Calculated properties

## gamma-NaFeO₂
PBE+U results
net spin moment: 0.00 μB/atom
expt.: NaFeO2 (R-3m): saturation moment per atom = 1.25 μB (in a saturating field, pulsed-field magnetization to 25 T)

## MgSn₃O₄, sheet
HSE06@PBE results
calculated band gap: 3.52 eV

## HfSnO₄ (space group Pmmn, No. 59), at a pressure of 8 GPa
PBEsol results
volume: 10.7 Å^3/atom

## HfZrGeSiO₈ (space group I4̄, No. 82)
PBE results
remark: doubtful
direction-averaged hole mass m_h (harmonic mean): 1.520 m₀

## MoReS₄, sheet, uniaxial strain of +0.5% in the sheet plane, transverse to the shortest primitive vector
MS2 results
work function Φ: 4.63 eV

## Pb₂Sc₂Te₅ (space group Cm, No. 8)
SevenNet-l3i5 (machine-learned potential) results
remark: without LO-TO splitting
top zone-centre optical mode: 193 cm^-1

## Li₂VScO₄ (space group P2/m, No. 10)
PBE results
density: 3.727 g/cm³
mean nearest-neighbour distance: 2.092 Å
a-axis lattice constant: 5.238 Å
b-axis length: 3.001 Å
c-axis lattice parameter: 5.242 Å
angle between the a and c axes of the conventional cell: 110.0 deg

## ZrSSe, sheet
HSE06 results
electron affinity χ: 4.97 eV

## WTiAl10 (space group P312), -2% uniaxial strain along [0001]
EAM (force field) results
volume: 16.9 Å^3/atom

## Ag₂TaNbO₆ (space group R3, No. 146), biaxial ε_∥ = +1.5%, (0001) plane
MACE-MPA-0 (machine-learned potential) results
strain energy: 3.813 meV per atom
mean in-plane stress σ_∥ (positive = tensile): 3.111 GPa

## Ru₂Co₃Ni₅ (space group P6̄m2, No. 187)
PBE results
density: 9.610 g/cm³
mean nearest-neighbour distance: 2.497 Å
a-axis lattice constant: 2.575 Å
c-axis lattice parameter: 20.23 Å
average of the 12 shortest interatomic distances from the Ni site: 2.530 Å

## SnSi₅C₆ (space group P3m1, No. 156)
PET-OMat-S (machine-learned potential) results
remark: without LO-TO splitting
top zone-centre optical mode: 920 cm^-1

## 2H delafossite AuAlO₂
MACE-MPA-0 (machine-learned potential) results
volume: 11.5 Å^3/atom

## MnFe₃ (space group Pm3̄m, No. 221)
PET-OMat-S (machine-learned potential) results
remark: without LO-TO splitting
top zone-centre optical mode: 246 cm^-1

## wurtzite InP
AM05 results
calculated band gap: 0.50 eV
expt.: InP (P63mc): band gap = 1.42 eV (nanostructure, 300 K, photoluminescence)

## PbSi₃C₂Ge₂ (space group Cm, No. 8)
PBE results
mean density of states in a window of roughly ±0.2 eV centred on E_F: 0.296 states/eV per atom

## InGaAl2O6 (space group R3), -1.5% uniaxial strain along [11-20]
MACE-MPA-0 (machine-learned potential) results
strain energy: 1.949 meV per atom
tension-positive uniaxial stress: -4.171 GPa

## Li₂AgAl (space group Fm3̄m, No. 225)
PET-MAD-S 1.6 (machine-learned potential) results
bulk elastic modulus: 41 GPa

## CsCl-type HgMn (space group Pm3̄m, No. 221), uniaxial strain ∥ [001]: +1%, transverse dimensions constant
PBEsol results
mean density of states in a window of roughly ±0.4 eV centred on E_F: 0.588 states/eV per atom
maximum atom-resolved spin moment: 3.571 μ_B
strain energy: 0.308 meV per atom
tension-positive uniaxial stress: 0.934 GPa
expt.: unstrained HgMn (Pm-3m): ordered moment = 3.7 μB (powder, for Mn, neutron diffraction)

## Ga₂AlSb₃ (space group Pm, No. 6), uniaxially strained by +1% along [001]
PET-OMat-S (machine-learned potential) results
volume: 30.3 Å^3/atom

## ordered Hf₀.₇₅Zr₀.₂₅S₂ (space group C2/m, No. 12), uniaxially strained by +0.8% along [001]
PET-OMat-S+D3(BJ) (machine-learned potential) results
volume: 21.7 Å^3/atom

## Al₄Ga₃As₇ (space group R3m, No. 160)
MACE-MPA-0 (machine-learned potential) results
bulk elastic modulus: 76 GPa

## t-HfO₂, biaxial ε_∥ = -3.6%, (001) plane
GW (G₀W₀@PBE) results
calculated smallest direct gap: 6.143 eV
expt.: unstrained HfO2 (monoclinic, P21/c): smallest direct gap = 5.61 eV (powder, 300 K, diffuse reflectance)

## Hf₃AuZn₂ (space group P3̄m1, No. 164), uniaxially strained by +3% along [0001]
LDA results
mean density of states in a window of roughly ±0.2 eV centred on E_F: 0.897 states/eV per atom